Compound; Space group; Theory; Modulus of rigidity [GPa]; Young modulus [GPa]; Lateral contraction ratio ν; Density ρ [g/cm^3]; K [GPa]; Universal anisotropy index (5G_V/GR + KV/KR − 6); experiment
hexagonal CaAl2Si2; P6_3/mmc, no. 194; r2SCAN; 36.0; 91.2; 0.27; 2.36; 63.9; 0.39; -
Tm3FeSi3; C2/m; r2SCAN; 73.0; 176; 0.21; 8.06; 99.8; 0.14; -
tetragonal YMg2Rh2; P4/mbm, no. 127; r2SCAN; 45.4; 118; 0.30; 6.35; 95.4; 0.10; -
tetragonal WBe12; I4/mmm, no. 139; r2SCAN; 170; 369; 0.09; 4.47; 149; 0.09; -
monoclinic Ba2Pd2Sn; C2/c, no. 15; r2SCAN; 18.2; 48.4; 0.33; 7.18; 47.8; 0.14; -
rhombohedral ordered Hf0.25Zr0.75N; R-3m, no. 166; r2SCAN; 160; 401; 0.25; 8.83; 267; 0.42; -
monoclinic Ba2CaIn2Bi4; C2/m, no. 12; r²SCAN+rVV10; 14.4; 37.3; 0.30; 7.33; 29.6; 2.1; -
orthorhombic YMnAlS4; Imma, no. 74; r2SCAN; 34.8; 91.1; 0.31; 3.32; 79.5; 0.18; -
Zr(HPO3)2; P-3; r²SCAN+rVV10; 25.5; 58.9; 0.15; 3.08; 22.3; 6.5; -
orthorhombic La4PtSi3; Pmm2, no. 25; r2SCAN; 27.7; 73.3; 0.32; 6.65; 68.4; 0.55; -
CsCa(NO2)3; R3; r2SCAN; 14.1; 36.4; 0.29; 3.06; 29.0; 0.92; -
rhombohedral NiMn2V3(PO4)6; R3, no. 146; r²SCAN+U; 56.7; 149; 0.32; 3.41; 136; 0.19; -
SrC18; P-62m; r²SCAN+rVV10; 102; 249; 0.22; 2.74; 52.7; 167; -
orthorhombic Sc3ZnC4; Immm, no. 71; r2SCAN; 117; 282; 0.20; 4.41; 158; 0.19; -
triclinic YAsSe4; P-1, no. 2; r²SCAN+rVV10; 12.4; 31.0; 0.25; 4.82; 18.5; 2.8; -
cubic Y2ZnAl; Fm-3m, no. 225; r2SCAN; 44.4; 109; 0.23; 4.85; 66.3; 1.2; -
trigonal Ca3Al3SbSi2O14; P321, no. 150; r2SCAN; 49.8; 131; 0.31; 3.66; 116; 0.19; -
Nb5As3; Pnma; r2SCAN; 90.6; 234; 0.29; 8.38; 187; 0.16; density 8.46 g/cm³ (Hf5As3 type, X-ray density, X-ray diffraction)
tetragonal K4CuV5O15Cl; P4, no. 75; r2SCAN; 22.1; 56.4; 0.28; 2.91; 31.5; 2.3; -
orthorhombic La2CoCuGe4; Amm2, no. 38; r2SCAN; 51.0; 129; 0.26; 7.28; 90.2; 0.23; -
monoclinic BiSbTe3; P2_1/m, no. 11; r²SCAN+rVV10; 12.8; 33.1; 0.29; 6.68; 26.0; 0.91; -
Ba3Bi4; Cmcm; r²SCAN+rVV10; 17.0; 43.6; 0.29; 7.54; 34.0; 0.14; -
PdSc3O6; R-3; r2SCAN; 69.3; 184; 0.33; 4.69; 176; 0.13; -
Y5CuTe4; I4/m; r²SCAN+rVV10; 35.9; 90.1; 0.26; 6.03; 61.5; 1.0; -
hexagonal Nb5Pt3O; P6_3/mcm, no. 193; r2SCAN; 71.8; 196; 0.37; 12.7; 247; 0.38; -
tetragonal Sr8Pd5Au; I-4, no. 82; r2SCAN; 14.0; 37.0; 0.32; 5.69; 34.4; 1.2; -
rhombohedral HfTiCN; R3m, no. 160; r2SCAN; 195; 470; 0.20; 9.55; 264; 0.00; HfTiCN (alloy, Fm-3m): Poisson's ratio 0.21 (sound velocity)
CrMn2GaN; P4/mmm; r2SCAN; 73.0; 183; 0.25; 6.58; 122; 0.24; -
Ca5Sb2; C2/c; r²SCAN+rVV10; 15.9; 40.6; 0.28; 3.13; 28.3; 1.3; -
trigonal Ca4Pd2Ag3; P-3m1, no. 164; r2SCAN; 18.5; 49.3; 0.33; 5.63; 46.6; 0.20; -
beta-osmium tetraphosphide; -; r2SCAN; 126; 304; 0.21; 6.66; 173; 0.47; density 6.73 g/cm³ (h (triclinic), 298 K, X-ray density)
Ag3SbF12; P-1; r2SCAN; 10.7; 27.5; 0.29; 4.74; 19.4; 5.0; -